First-principles data

| Formula | Space group | System | lab value | Theory | Remark | Volume [Å^3/atom] |
|---|---|---|---|---|---|---|
| CoMnS | P4_2/mmc, No. 131 | - | - | SevenNet-l3i5 (machine-learned potential) | - | 12 |
| wurtzite gallium phosphide | P6_3mc, No. 186 | (0001) in-plane biaxial strain of -1.5% | unstrained GaP (F-43m): volume 20.24 Å³/atom (diffraction) | GFN1-xTB (tight binding) | - | 22 |
| Au3In2Sn2 | C2/m, No. 12 | - | - | PET-OMat-S (machine-learned potential) | doubtful: it relaxed to a cell whose proportions differ from the given one's by over 8% | 25 |
| Ge4PbSi3 | P3m1, No. 156 | - | - | PBEsol | - | 24 |
| 4H-zinc sulfide | - | - | volume 19.81 Å³/atom (4-layer polytype, diffraction) | RPBE | - | 21 |
| CoGePd5Si2 | Amm2, No. 38 | uniaxially strained by -2% along [100] | - | PET-OMat-S (machine-learned potential) | - | 14 |
| Co3Fe2Ni2Pd | Pmm2, No. 25 | - | - | PET-OMat-S (machine-learned potential) | - | 12 |
| L11 CuNi | R-3m, No. 166 | - | - | PBEsol | - | 11 |